{"formula": "GaAlO3", "sg": "R-3", "case": "neutral Al-on-Ga antisite, 40-atom cell", "xc": "LDA", "calculated widest gap near the Fermi level [eV]": 4.179, "calculated gap between filled and empty levels [eV]": 4.179, "experiment": "GaAlO3 (alloy, R-3c): band gap = 6.45 eV (film, XPS energy-loss onset)"}
{"formula": "SnSiO₄", "sg": "Cmmm", "case": "neutral oxygen-site vacancy (4-fold site), 24-atom cell", "xc": "LDA", "calculated widest gap near the Fermi level [eV]": 2.252, "calculated gap between filled and empty levels [eV]": 2.252}
{"formula": "CdMgCl₄", "sg": "I4̄", "xc": "HSE06@PBE", "calculated widest gap near the Fermi level [eV]": 5.433, "calculated gap between filled and empty levels [eV]": 5.433}
{"formula": "Mg₃ZnS₄", "sg": "Cmmm", "case": "neutral magnesium-site vacancy (site 2 of 2), 32-atom cell", "xc": "GGA-PBE", "calculated widest gap near the Fermi level [eV]": 1.146, "calculated gap between filled and empty levels [eV]": 0.000}
{"formula": "Cd₆ZnS₇", "sg": "R3", "xc": "PBEsol0", "calculated widest gap near the Fermi level [eV]": 3.035, "calculated gap between filled and empty levels [eV]": 3.035}
{"formula": "Cd₃S₂Se", "sg": "P3m1", "case": "gallium incorporated on the cadmium sublattice (site 5 of 6), 1 in 18", "xc": "LDA", "remark": "doubtful: the moment doesn't fit the electron count, so bands are partly filled on this k-mesh", "calculated widest gap near the Fermi level [eV]": 0.433, "calculated gap between filled and empty levels [eV]": 0.000}
{"formula": "InAlCTe", "sg": "R3m", "xc": "LDA", "calculated widest gap near the Fermi level [eV]": 0.567, "calculated gap between filled and empty levels [eV]": 0.567}
{"formula": "ilmenite-type CaSnO₃", "case": "neutral lithium interstitial, 30-atom cell", "xc": "GGA-PBEsol", "calculated widest gap near the Fermi level [eV]": 2.992, "calculated gap between filled and empty levels [eV]": 0.000, "experiment": "undoped CaSnO3 (R-3): band gap = 4.4 eV (powder, optical absorption)"}